Simulation summary

- Sr2MgReO6 (No. 12): DFT (PBE) volume 12.6 Å³/atom; vs experiment: Sr2MgReO6 (I4/mmm): volume 12.30 Å³/atom (diffraction)
- Sc2Nb3Si4 (No. 14): DFT (PBE) volume 16.9 Å³/atom
- NaReO3 (P21/c): DFT (r2SCAN) volume 10.9 Å³/atom
- VRe4N3 (No. 187): DFT (r2SCAN) volume 10.7 Å³/atom
- Bi3Se4 (R-3m): r2SCAN+rVV10 volume 29.1 Å³/atom; vs experiment: volume 29.67 Å³/atom (diffraction)
- NaAgMnI4 (No. 82): DFT (r2SCAN) volume 40.1 Å³/atom
- TlAgF6 (No. 2): DFT (r2SCAN) volume 13.6 Å³/atom
- CuCl (No. 141): DFT (r2SCAN) volume 21.4 Å³/atom; vs experiment: CuCl (P63mc): volume 21.25 Å³/atom (diffraction)